Computed values

monoclinic LuScAu2O6 [P2/m, no. 10], +1.5% (100) biaxial strain / HISS / volume per atom: 13 Å^3/atom
cubic TiMnRhSi [F-43m, no. 216] / PET-OMat-S (machine-learned potential) / volume per atom: 13 Å^3/atom
monoclinic ordered ZnS0.75Te0.25 [Cm, no. 8] / PET-MAD-S 1.6 (machine-learned potential) / volume per atom: 22 Å^3/atom
rhombohedral MgSiO3 (magnesium metasilicate) [R32, no. 155], external pressure of 6 GPa / SCAN / volume per atom: 8 Å^3/atom [lab value: MgSiO3 (Pbca) at ambient pressure: volume 10.42 Å³/atom (diffraction)]
Ta4Al3 [P6/mmm] / DFT-LDA / volume per atom: 16 Å^3/atom
tetragonal LaTaO4 (lanthanum tantalate) [P4/nbm, no. 125] / MACE-MPA-0+D3(BJ) (machine-learned potential) / volume per atom: 14 Å^3/atom [lab value: LaTaO4 (Cmc21): volume 13.61 Å³/atom (diffraction)]
MgSiPAs [Cc] / DFT (PBEsol) / volume per atom: 22 Å^3/atom
monoclinic Ca3PbTe2Br4 [Pm, no. 6] / rVV10 / volume per atom: 33 Å^3/atom
rhombohedral PbHfO3 (lead hafnate) [R3m, no. 160], -2.25% (0001) biaxial strain / PET-OMat-S+D3(BJ) (machine-learned potential) / volume per atom: 14 Å^3/atom [lab value: unstrained PbHfO3 (Pbam): volume 14.12 Å³/atom (diffraction)]
monoclinic BiBr3 (bismuth bromide) [C2/m, no. 12], -0.5% (001) biaxial strain / r2SCAN+rVV10 / volume per atom: 35 Å^3/atom [lab value: unstrained BiBr3 (C2/m): volume 36.37 Å³/atom (diffraction)]
orthorhombic Cu2SiS3 [Imm2, no. 44], -1.5% (010) biaxial strain / MS0 / volume per atom: 17 Å^3/atom
rhombohedral BaSiF6 (barium hexafluorosilicate) [R-3m, no. 166], under uniaxial strain of +3% in the [0001] direction / PET-MAD-S 1.6 (machine-learned potential) / volume per atom: 13 Å^3/atom [lab value: unstrained BaSiF6 (R-3m): volume 13.08 Å³/atom (diffraction)]
orthorhombic PNbO4 [Cmcm, no. 63] / SevenNet-l3i5 (machine-learned potential) (remark: doubtful: it relaxed to a cell whose proportions differ from the given one's by over 8%) / volume per atom: 19 Å^3/atom
orthorhombic Y2S2Se [Immm, no. 71] / WC / volume per atom: 27 Å^3/atom
monoclinic Ge5C3 [Cm, no. 8], +1% (001) biaxial strain / HSE06 hybrid DFT / volume per atom: 14 Å^3/atom
rhombohedral CaPdCuZn [R3m, no. 160] / DFT (PBEsol) / volume per atom: 19 Å^3/atom
triclinic TlCdInI5Br [P1, no. 1] / MACE-MPA-0 (machine-learned potential) / volume per atom: 43 Å^3/atom
orthorhombic Hf2O [Pnnm, no. 58] / N12 / volume per atom: 15 Å^3/atom
trigonal Al3P2Sb [P3m1, no. 156], under uniaxial strain of -2.4% in the [11-20] direction / PET-OMAD-S+D3(BJ) (machine-learned potential) / volume per atom: 22 Å^3/atom
Mg4SSe3 [Cm] / r2SCAN meta-GGA / volume per atom: 25 Å^3/atom
hexagonal Ta3Mo3Ge2Si [P-62m, no. 189] / r2SCAN meta-GGA / volume per atom: 16 Å^3/atom
cubic CdO (cadmium oxide) [F-43m, no. 216], external pressure of 12 GPa / SCAN / volume per atom: 15 Å^3/atom [lab value: CdO (Fm-3m) at ambient pressure: volume 12.95 Å³/atom (diffraction)]
trigonal Ge6STe5 [P-3m1, no. 164] / MACE-MPA-0 (machine-learned potential) / volume per atom: 26 Å^3/atom
hexagonal CaAgP [P63/mmc, no. 194] / PET-OMAD-S (machine-learned potential) / volume per atom: 20 Å^3/atom [lab value: CaAgP (P-62m): volume 19.93 Å³/atom (diffraction)]
rhombohedral Ca2LaTaO6 [R-3, no. 148], external pressure of 5 GPa / WC / volume per atom: 14 Å^3/atom
trigonal ordered SnS1.5Te0.5 [P-3m1, no. 164], +0.5% (0001) biaxial strain / HSE06+D3(BJ) / volume per atom: 24 Å^3/atom
tetragonal Mg3PtCu2 [P4/mmm, no. 123] / HISS / volume per atom: 16 Å^3/atom
Ti3Mo5 [C2] / r2SCAN+SOC / volume per atom: 16 Å^3/atom
K2NiF4-type Sr2VO4, +2% (001) biaxial strain / r2SCAN meta-GGA / volume per atom: 13 Å^3/atom [lab value: unstrained Sr2VO4 (I4/mmm): volume 13.22 Å³/atom (diffraction)]
orthorhombic Ti6Mn3TlSn2 [Cmmm, no. 65] / r2SCAN meta-GGA / volume per atom: 16 Å^3/atom
monoclinic Ba2SnPbO6 [C2/m, no. 12], under uniaxial strain of +1% in the [100] direction / HSE06 hybrid DFT / volume per atom: 15 Å^3/atom
monoclinic Ba2CuAgCd2S5 [Cm, no. 8] / DFT (PBEsol) / volume per atom: 23 Å^3/atom